First-principles data

At the r²SCAN level, monoclinic In2SiGeO7 [Cm] shows a density of 5.341 g/cm³, an average nearest-neighbour interatomic distance of 1.757 angstrom, a unit-cell edge length a of 6.656 angstrom, a lattice constant b of 8.747 angstrom, a c-axis lattice parameter of 4.838 angstrom and an angle β between the conventional lattice vectors a and c of 102.4 degrees.
At the PBEsol level, cubic BaSrPbZrO6 [F-43m] shows a CBM effective mass of 0.37 mₑ.
According to LDA, rhombohedral ordered Sc0.8In0.2N [R-3m] (-1% biaxial strain in the (0001) plane) (remark: doubtful: the gap is so narrow that the bands may be inverted) has a directional harmonic mean hole mass ⟨1/m_h*⟩⁻¹ of 0.377 mₑ.
According to PBE, orthorhombic Ta2NbSi6 [C222] (+2.4% biaxial strain in the (001) plane) has an electronic DOS in a window of about ±0.2 eV centered on the Fermi energy of 0.355 states/eV per atom, an energy relative to the unstrained structure of 19.83 meV per atom and a mean in-plane normal stress in the tension-positive convention of 8.636 GPa.
At the PET-OMat-S+D3(BJ) (machine-learned potential) level, InGaSe2 [P-6m2] (remark: without LO-TO splitting) shows a highest optical phonon frequency at Γ of 286 cm⁻¹.
According to SevenNet-0+D3(BJ) (machine-learned potential), MgZn6O7 [R3m] has a lowest q = 0 optical phonon frequency ν_opt (minus sign if imaginary) of 41.16 cm⁻¹.
At the PBE level, orthorhombic Mo3CoBC2 [Cmcm] shows a highest spin magnetic moment among all atomic sites of 0.000 μ_B.
When CuI (F-43m) is measured, the hole mass is 1.4 m_e (γ). At the PBE level, gamma-CuI [F-43m] shows a directional harmonic mean hole mass ⟨1/m_h*⟩⁻¹ of 0.413 mₑ.
According to TASK, SrCaHf2O6 [Imm2] has a CBM effective mass of 0.70 mₑ.
According to WC, hexagonal LiInO2 [P-6m2] (at 4 GPa, started as P3m1) has a computed E_g^dir of 0.834 eV.
According to optB86b-vdW, orthorhombic CoIr2Si6 [Immm] (remark: doubtful: it includes the strain energy of another functional's geometry) has a ΔE_f of -0.45 eV/atom.
At the PBE+D3(BJ) level, rhombohedral BiSb3Se6 [R3m] shows a cell volume per atom of 26.7 Å^3/atom.
According to TASK, NaCl-type SrS (at 4.5 GPa) has a directional harmonic mean hole mass ⟨1/m_h*⟩⁻¹ of 0.609 mₑ.
In experiments on YTaO4 (M' monoclinic, P2/c), the formation enthalpy is -2067 kJ/mol, or -3.571 eV/atom (powder, 298 K, oxide melt solution calorimetry with literature oxide enthalpies). At the PBE level, monoclinic YTaO4 [P21] shows a ΔE_f of -3.21 eV/atom.
According to PBE+D3(BJ), 2H-Ag (-1.5% biaxial strain in the (0001) plane) has a lowest q = 0 optical phonon frequency ν_opt (minus sign if imaginary) of 71.59 cm⁻¹.
Experimentally, TiO2 (I41/amd) has a volume of 11.35 Å³/atom (298 K, diffraction). According to rev-vdW-DF2, anatase TiO2 [I41/amd] has a cell volume per atom of 11.5 Å^3/atom.
According to MACE-MPA-0 (machine-learned potential), trigonal HfZr2S6 [P-3m1] has a VRH shear modulus G of 58.36 GPa, an isotropic Young's modulus in the Voigt–Reuss–Hill (VRH) scheme of 142.3 GPa, a C11 of 271.9 GPa, a C12 of 50.18 GPa, a C13 of 8.11 GPa and a C33 of 138.2 GPa.
At the PBE level, hexagonal CsMgCl3 (-0.5% biaxial strain in the (0001) plane) shows a directional harmonic mean hole mass ⟨1/m_h*⟩⁻¹ of 2.265 mₑ, an energy relative to the unstrained structure of 0.272 meV per atom and a mean in-plane normal stress in the tension-positive convention of -0.155 GPa.
According to LAK, monoclinic ordered Si0.5Ge0.5O2 [P21/c] has a directional harmonic mean hole mass ⟨1/m_h*⟩⁻¹ of 1.349 mₑ.
According to mBJ, rhombohedral AlScFe2O6 [R3] has a net spin moment of 0.00 μB/atom.
At the PET-OMat-S (machine-learned potential) level, orthorhombic NbTiSi4 [Amm2] shows a cell volume per atom of 14.7 Å^3/atom.
According to PBE, trigonal Ga3P2As [P3m1] (on the lattice of In3P2As) has a bulk modulus B of 18 GPa.
Experiment gives BaMnSb2 (I4/mmm) a volume of 31.22 Å³/atom (diffraction). According to PBEsol, tetragonal BaMnSb2 [I4/mmm] has a cell volume per atom of 28.8 Å^3/atom.
At the LDA level, tetragonal YMo4N5 [P4/mmm] (remark: doubtful: it includes the strain energy of another functional's geometry) shows a ΔE_f of -0.38 eV/atom.
According to r²SCAN, beta-SiC has a ΔE relative to P63mc of 0.16 meV per atom.
At the PBEsol level, orthorhombic SnS [Pnma] (-2.4% biaxial strain in the (010) plane) shows a longest Sn bond length in the first coordination shell of 2.687 angstrom and an ε_zz (z normal to the (010) plane) of 1.622 %.
According to RPBE, Pt3NiSi4 [Pm] (+1% biaxial strain in the (001) plane) has an electronic DOS in a window of about ±0.2 eV centered on the Fermi energy of 0.273 states/eV per atom.
According to LDA, rhombohedral MgTi4O8 [R-3m] (+0.5% biaxial strain in the (0001) plane) has a cell volume per atom of 10.8 Å^3/atom.
At the LDA level, orthorhombic InAlPSb [Pmm2] (-2% uniaxial strain along [001]) shows a lowest q = 0 optical phonon frequency ν_opt (minus sign if imaginary) of 64.26 cm⁻¹.
At the RPBE level, SnZrO3 [P4mm] shows a computed E_g^dir of 2.555 eV.
According to PBE, triclinic H2PbAlO2F3 [P-1] (-2.4% biaxial strain in the (001) plane) has a longest O bond length in the first coordination shell of 0.985 angstrom and an ε_zz (z normal to the (001) plane) of 1.706 %.
At the SevenNet-0 (machine-learned potential) level, tetragonal Sr2Mn2ZnSn3 [I4mm] shows a cell volume per atom of 26.9 Å^3/atom.